Calculated properties

1. CsGaTe2(001) slab [C2/c, #15], terminated by 2 Te, with Cs beneath, from the bulk band edges: HSE06 hybrid DFT IP 4.6 eV
2. CdZnTe2 [P-4m2], (100) surface, ending in ZnTe over CdTe, from the bulk band edges: HSE06 hybrid DFT IP 5.7 eV
3. C2H10F10N2Np2(100) slab [C2/c, #15], H-terminated, with F beneath, from the bulk band edges: r2SCAN+rVV10 IP 5.2 eV
4. α-nickel molybdate(001) slab [C2/m, #12], terminated by 2 O, with Ni, 2 O (out of 3 O) and 2 Mo beneath, from the bulk band edges: HSE06 hybrid DFT IP 8.2 eV
5. α-tin(II) selenide(101) slab, terminated by half a plane of Sn, with Sn beneath, from the bulk band edges: HSE06 hybrid DFT IP 4.8 eV [lab value: SnSe (orthorhombic (GeS-type, Pnma)): ionisation energy 4.92 eV ((100) face, XPS secondary cut-off)]
6. Cu2CdGeSe3S [Cm], (001) surface, ending in half a plane of Cu over 2 Se, from the bulk band edges: HSE06 hybrid DFT IP 5.2 eV
7. Na3GaB4O9(120) slab [P21/m, #11], O-terminated, with O, Na and B beneath, from the bulk band edges: r2SCAN meta-GGA IP 7.0 eV
8. alpha-cadmium diphosphide(100) slab, Cd-terminated, with P beneath, from the bulk band edges: r2SCAN meta-GGA IP 4.8 eV